First-principles data

trigonal Zr2TiC3 in P-3m1, (10-12) surface plane by DFT (r2SCAN) -> workfunction 4.18 eV
α-MnMoO4 by DFT (r2SCAN) -> atomic volume 14.1 Å^3/atom [measured: volume 14.23 Å³/atom (diffraction)]
monoclinic GeMoO5 in C2/c, non-spin-polarized by r2SCAN+rVV10 -> atomic volume 13.3 Å^3/atom
LaSc(BH4)6 in Fm-3 by r2SCANh -> mean reaction energy for full H2 release 0.36 eV per molecule, maximum mass loss as H2 8.86 %
monoclinic Mn2MoF7 in P21, (10-5) surface plane by r2SCAN+U -> surface energy γ 0.56 J/m2
corundum-type V2O3, bands: r2scan, kelvin: 600 by r2SCAN+DMFT on the frontier bands at 600 K -> single-axis instantaneous local moment (frontier-band DMFT) 1.9 μB
monoclinic Ba2NiRuTe6 in P21 by DFT (r2SCAN) (remark: the magnetic order is undecided) -> largest site-resolved magnetic moment 0.42 μB, spontaneous magnetization 0.00 T, magnitude of the spin polarisation P at the Fermi energy 14 %, magnetic energy difference ΔE = E_other − E_FM (lowest-energy other order) 0.0 meV per magnetic atom
Y3ScSi3 in P21/c by DFT (r2SCAN) -> atomic volume 22.6 Å^3/atom
rhombohedral BaMn3FeF11 in R3c by DFT (r2SCAN) -> rigidity modulus 22 GPa, Young's modulus 60 GPa
hexagonal TiTa4Se5S3 in P63mc by r2SCAN+rVV10 -> atomic volume 19.5 Å^3/atom
triclinic ZrO(NO3)2 in P-1 by r2SCAN+rVV10 -> calculated band gap 3.31 eV
hexagonal BaBe2(BO3)F3 in P63 by hybrid DFT (HSE06) -> calculated band gap 8.34 eV
monoclinic Li22Cu4O13 in C2/m by DFT (r2SCAN) -> atomic volume 8.7 Å^3/atom
SrMnO2 in Cmc21 by DFT (r2SCAN) -> largest site-resolved magnetic moment 3.74 μB, spontaneous magnetization 0.00 T, magnetic energy difference ΔE = E_other − E_FM (lowest-energy other order) -122 meV per magnetic atom
Fe6H in C2/m by DFT (r2SCAN) -> atomic volume 10.4 Å^3/atom
monoclinic MnScN2 in P21/c by DFT (r2SCAN) -> ρ 5.07 g/cm3, energy above the convex hull of competing phases 12 meV atom⁻¹, energy of cohesion 5.58 eV atom⁻¹, electronic density of states at the Fermi level N(E_F) 0.06 per eV per atom
orthorhombic BaSrTiF6 in Pbcn by r2SCAN+U (remark: the magnetic order is undecided) -> net spin moment 0.22 μB/atom
rhombohedral Ni2Au2Se5 in R-3m by r2SCAN+rVV10 -> ρ 8.58 g/cm3, energy above the convex hull of competing phases 117 meV atom⁻¹, energy of cohesion 3.57 eV atom⁻¹, electronic density of states at the Fermi level N(E_F) 0.44 per eV per atom
orthorhombic Cr2VI6 in Pnnm by r2SCAN+U+rVV10 -> net spin moment 1.22 μB/atom
rhombohedral Ni6O5(OH)2 in R-3m by r2SCAN+U+rVV10 -> formation enthalpy -1.20 eV atom⁻¹
MnWO4 in I41md by r2SCAN+U -> largest site-resolved magnetic moment 4.07 μB, spontaneous magnetization 0.00 T, magnetic energy difference ΔE = E_other − E_FM (lowest-energy other order) -11.7 meV per magnetic atom [measured: MnWO4 (wolframite, monoclinic P2/c): ordered moment 4.5 μB (for Mn, 9 K, neutron diffraction)]
La3MoS6 in P21/c by r2SCAN+rVV10 -> ρ 5.12 g/cm3, energy above the convex hull of competing phases 128 meV atom⁻¹, energy of cohesion 5.72 eV atom⁻¹
rhombohedral In3As4Br9 in R3m by r2SCAN+rVV10 -> net spin moment 0.00 μB/atom
orthorhombic TlBaF5 in Pbcm by r2SCAN+rVV10 -> net spin moment 0.00 μB/atom